Crystal	Symmetry	Case	measured	Theory	Remark	Result
C1 La11 Lu1 Ru36 Si23	Amm2	-	-	DFT-r2SCAN	-	magnetic moment per atom 0.0 μ_B/atom
Ag4 Cd6 In7 Li3 S20	I4̄	-	-	DFT-r2SCAN	-	enthalpy of formation -0.8 eV per atom
Al3 Eu1	P6₃/mmc	-	-	DFT-r2SCAN	the magnetic order is undecided	maximum local magnetic moment 6.85 Bohr magnetons; saturation magnetisation μ_0M_s 0.34 T; absolute value of the spin polarization at EF 25 %; lowest energy among non-FM spin configurations, referenced to FM -8 meV per magnetic atom
As2 Ni6 P4 Sr3(010) slab	Immm	slab: large	-	DFT-r2SCAN	-	r²SCAN ΔE_ads(H) -0.38 eV
Br1 F15 Pb1 Pd7	R3	-	-	r2SCAN0	-	calculated electronic band gap 3.6 eV
In4AlSbAs4	I-4	-	-	DFT-HSE06	-	magnetic moment per atom 0.0 μ_B/atom
As2 F6 Hg6 Si1 Te2	P3m1	-	-	r2SCAN+rVV10	-	shear modulus of elasticity 7 GPa; elastic modulus (E) 18 GPa
B1 Ta4 Te8	Pbam	-	volume = 25.30 Å³/atom (diffraction)	DFT-r2SCAN	-	average volume per atom 28 Å3/atom
Ni1 P1	P6₃/mmc	-	-	DFT-r2SCAN	-	B0 179 GPa
Bi2 Te3	P3̄1c	-	Bi2 Te3 (trigonal, R-3m): band gap = 0.13 eV	r2SCAN+D4	-	calculated electronic band gap 1.0 eV
Hf16 Mg16 N31 P1	Fmm2	-	-	r2SCANh	-	enthalpy of formation -1.6 eV per atom
Mo1 O2 Sn1(001) slab	C2/m	-	-	RPBE	on the Sn side of (001), next to Sn	RPBE activation energy for CO₂ dissociation from the gas phase 1.68 eV; DFT-RPBE transition state energy for dissociative chemisorption of CO₂ 1.68 eV
Hg2 Mg1	P3̄m1	-	Hg2 Mg1 (I4/mmm): volume = 21.60 Å³/atom (diffraction)	r2SCAN+U+rVV10	-	average volume per atom 22 Å3/atom
Co3 Nd1 Si2(112̄1) slab	P6/mmm	alternative termination, non-spin-polarized	-	DFT-r2SCAN	-	surface formation energy 1.9 J/m²
Li2 N2 Ti1	P3̄m1	-	-	DFT-r2SCAN	-	calculated electronic band gap 1.2 eV
calcite-type AlBO₃	-	-	-	DFT-HSE06	-	calculated electronic band gap 8.0 eV